Simulation summary

Formula & Space group & Case & Functional & Remark & net spin moment [μB per atom] & lab value \\
\hline
PtCrMo2N & P4/mmm, no. 123 & - & PBEsol & - & 0.09 & - \\
MnCuO2 & P-1, no. 2 & - & LDA+U & - & 0.00 & - \\
Cu2Pt9Cr & P4/mmm, no. 123 & - & HISS & - & 0.40 & - \\
Sn2IrFeLa & I-4m2, no. 119 & - & r2SCAN & not the ground state & 0.53 & - \\
CuSiO3 & Pmma, no. 51 & (001) biaxial strain, ε = -2.4% & rev-vdW-DF2 & not the ground state & 0.20 & - \\
TiMo2Se6 & P-31m, no. 162 & fixed Zr2TiSe6 cell & rev-vdW-DF2 & - & 0.00 & - \\
MgVF6 & C2/m & +2% biaxial strain in the (100) plane, other dimensions held & r2SCAN & - & 0.12 & - \\
AlRuCo & P3m1, no. 156 & - & HSE06 & - & 0.89 & - \\
IrMnP & P-62m, no. 189 & - & LDA & - & 1.04 & - \\
α-MoNiO4 & - & (001) biaxial strain, ε = +0.8% & r2SCAN+rVV10 & - & 0.33 & - \\
InFe7N2 & Fm-3m, no. 225 & (001) biaxial strain, ε = +0.75% & PBEsol & doubtful & 1.34 & - \\
ReVSe2Te2 & P-6m2, no. 187 & - & r2SCAN+rVV10 & - & 0.27 & - \\
V2ZnMg3O8 & R-3m, no. 166 & - & PBEsol+U & - & 0.14 & - \\
CoPt2Fe2Mn & P4/mmm, no. 123 & - & r2SCAN & - & 2.15 & - \\
isoferroplatinum (Pt3Fe) & - & at a pressure of 7.5 GPa & PBEsol & not the ground state & 1.06 & Fe0.25Pt0.75 (alloy, Fm-3m) at ambient pressure: saturation moment per atom = 0.94 μB (4.2 K, magnetization) \\
Mn2SbN & P-6m2, no. 187 & - & HSEsol & not the ground state & 2.32 & - \\
Ga5Mn2 & P4/mbm, no. 127 & (110) biaxial strain, ε = +2.4% & HSE06 & - & 0.96 & unstrained Ga5Mn2 (P4/mbm): saturation moment per atom = 0.3871 μB (magnetisation measurement) \\
D022 Pt3V & I4/mmm, no. 139 & - & MS2 & - & 0.26 & saturation moment per atom = 0.025 μB (4.2 K, high-field magnetization to 150 kOe) \\
MoFeSr2Se6 & Fm-3m, no. 225 & - & r2SCAN & - & 0.60 & - \\
RbCrS2O8 & P-3 & - & DD-r2SCANH & - & 0.25 & saturation moment per atom = 0.25 μB (powder, 1.8 K, magnetisation against field) \\
Al2Ir3Mn & P-3m1, no. 164 & 90° spin spiral & PBEsol & - & 0.00 & - \\
Pd2GdP2 & I4/mmm, no. 139 & - & HSE06 & - & 1.41 & - \\
ilmenite NiTiO3 & R-3 & at 4 GPa & HSE06 & - & 0.40 & NiTiO3 (R-3) at ambient pressure: saturation moment per atom = 0.446 μB (in a saturating field, 1.5 K, pulsed-field magnetisation) \\
Ni5Pd4PtFe2 & Pm, no. 6 & (001) biaxial strain, ε = +2.25% & PBEsol & - & 0.91 & - \\
FeRb2Br5 & I4mm, no. 107 & - & r2SCAN & not the ground state & 0.62 & - \\
Cu2PtMn & P4/mmm, no. 123 & at a pressure of 2.5 GPa & HSE06 & - & 1.19 & - \\
Ni4Au3 & C2/m, no. 12 & - & r2SCAN & - & 0.37 & - \\
CrW2TiN4 & P3m1, no. 156 & 4% unlike-species pairs, P3m1 ordering & PBEsol & - & 0.02 & - \\
MoV2Se6 & P-6m2, no. 187 & - & TASK & - & 0.22 & - \\
Mn2Cu3 & I4/mmm & on the lattice of Mn2Au3 & BEEF-vdW & - & 1.68 & - \\
IrNdAs & I41md, no. 109 & fixed NdIrP cell & r2SCAN & - & 1.06 & - \\
CrNa3Cl6 & P-31c, no. 163 & - & LDA & - & 0.30 & - \\